hexagonal ZnS: theory against experiment

C11: calculated: PBE 115 GPa; r²SCAN0 131 GPa; MACE-MPA-0 (machine-learned potential) 113.4 GPa; LDA 137.8 GPa; r²SCAN+D3 131 GPa; rVV10 115 GPa; PBEsol+D3 133.4 GPa; r²SCANh 129 GPa; Stillinger-Weber (force field) 111.1 GPa; CHGNet 0.3.0 (machine-learned potential) 100.2 GPa; PBEsol 126.6 GPa; HSE06 122 GPa; BLYP 106 GPa; PBE0 124 GPa | lab: 131.2 GPa; 122 GPa (single crystal, ultrasonic)
Density: calculated: PBEsol 4.203 g/cm³; r²SCAN+rVV10 4.18 g/cm³; r²SCANh 4.13 g/cm³; LDA 4.329 g/cm³; HSE06 4.05 g/cm³; PBE 4.005 g/cm³; r²SCAN 4.13 g/cm³; HSEsol 4.19 g/cm³; HSE06+D3 4.2 g/cm³ | lab: 4.09 g/cm³ (wurtzite 2H, X-ray density)
C66: calculated: MS2 33.8 GPa; HSE06 33.5 GPa; PBE0 33.8 GPa; r²SCANh 34.7 GPa; HSEsol 34.3 GPa; LDA 36.1 GPa; vdW-DF-cx 31.5 GPa; r²SCAN 34.1 GPa; PBEsol 33.5 GPa; RPBE 30.9 GPa; PBE 32.1 GPa; vdW-DF3-opt2 31.8 GPa; r²SCAN0 34.8 GPa; BEEF-vdW 31.5 GPa | lab: 32.4 GPa
Lattice constant a: calculated: vdW-DF2 3.935 Å; PBEsol 3.783 Å; optB86b-vdW 3.814 Å; rVV10 3.852 Å; PBE0 3.831 Å; PBE 3.846 Å; HSE06 3.834 Å; r²SCAN 3.806 Å; vdW-DF3-opt2 3.811 Å; r²SCAN0 3.81 Å; r²SCAN-L 3.812 Å; AM05 3.794 Å; LDA 3.739 Å; HSE06+D3 3.785 Å | lab: 3.85 Å (wurtzite)